DFT results

[PET-MAD-S 1.6 (machine-learned potential)] SeSr3Te2 [No. 164]: atomic volume = 35.1 Å³/atom
[DFT-r2SCAN] Ga2AlB2P5 [R3m]: atomic volume = 16.8 Å³/atom
[AM05] TiPtCuIn [F-43m]: atomic volume = 15.5 Å³/atom
[BEEF-vdW] BaCuSn3 [No. 107], biaxially strained by +1% in the (100) plane: atomic volume = 28.5 Å³/atom
[DFT-r2SCAN] MgO3Zn2 [No. 186]: atomic volume = 11.8 Å³/atom
[DFT (LDA)] TaRuIrCu [Pmmm]: atomic volume = 13.7 Å³/atom
[PET-MAD-S 1.6 (machine-learned potential)] FeHfInIr [No. 216], biaxially strained by -2.4% in the (110) plane: atomic volume = 15.4 Å³/atom
[DFT-r2SCAN] Al2CS [No. 122]: atomic volume = 15.2 Å³/atom
[DFT-r2SCAN] Ag5H4F [R-3m]: atomic volume = 11.2 Å³/atom
[rVV10] Al2Ga2SeTe5 [No. 8]: atomic volume = 29.2 Å³/atom
[DFT-PBEsol] MnOs2V2 [No. 107]: atomic volume = 12.8 Å³/atom
[PBEsol+D3] Al3Ga2InP6 [No. 115], P = 1 GPa: atomic volume = 20.7 Å³/atom
[DFT-r2SCAN] Cu3O [No. 162], P = 6 GPa: atomic volume = 10.4 Å³/atom
[DFT-PBEsol] Cs2KLa3Se6 [No. 12]: atomic volume = 34.0 Å³/atom
[optB88-vdW] L12 Ni3Fe [Pm-3m], -1.2% biaxial strain in the (001) plane: atomic volume = 10.9 Å³/atom; vs measured: unstrained Ni3Fe (Pm-3m): volume 11.14 Å³/atom (diffraction)
[MACE-MPA-0 (machine-learned potential)] AgRbS [No. 187]: atomic volume = 28.1 Å³/atom
[r2SCAN+D3(BJ)] GeI4Si3Te4 [No. 1]: atomic volume = 35.9 Å³/atom
[PET-OMat-S (machine-learned potential)] K3CrMo2O6 [C2/m] (remark: not the ground state; doubtful: it relaxed to a cell whose proportions differ from the given one's by over 8%): atomic volume = 13.9 Å³/atom
[HISS] CuMoPt2 [No. 47]: atomic volume = 14.1 Å³/atom
[DFT-PBEsol] F2La2SeTe [No. 38]: atomic volume = 22.0 Å³/atom
[GFN1-xTB (tight binding)] α-Ga2O3 [R-3c]: atomic volume = 10.4 Å³/atom; vs measured: Ga2O3 (C2/m): volume 10.44 Å³/atom (273 K, diffraction)
[DFT-PBEsol] AlIn2 [No. 123]: atomic volume = 23.5 Å³/atom
[DFT-HSE06] CrCu3Te2Se2 [Cmm2]: atomic volume = 25.0 Å³/atom
[rigid-ion Morse (force field)] cuprite (cuprous oxide), +1.5% uniaxial deformation along [111]: atomic volume = 13.0 Å³/atom; vs measured: unstrained Cu2O (Pn-3m): volume 12.96 Å³/atom (diffraction)
[DFT-PBEsol] Cu3S2Sn2 [No. 166]: atomic volume = 17.1 Å³/atom
[PBE0] Cl2LiO4Sb3 [No. 38], biaxially strained by +3% in the (100) plane: atomic volume = 17.4 Å³/atom
[SevenNet-l3i5 (machine-learned potential)] CdMgO4Zn2 [No. 160]: atomic volume = 13.4 Å³/atom
[HSE06+D3] monochlorosilane [No. 36], P = 4 GPa: atomic volume = 12.6 Å³/atom
[DFT-r2SCAN] O2SZr3 [No. 194]: atomic volume = 13.9 Å³/atom
[DFT-r2SCAN] Ag2CdPbS2Se2 [No. 42]: atomic volume = 27.0 Å³/atom
[optB86b-vdW] AsCaGeRu2 [No. 107]: atomic volume = 18.1 Å³/atom
[DFT-PBEsol] Ge2Pt3SiTi3 [No. 156]: atomic volume = 17.1 Å³/atom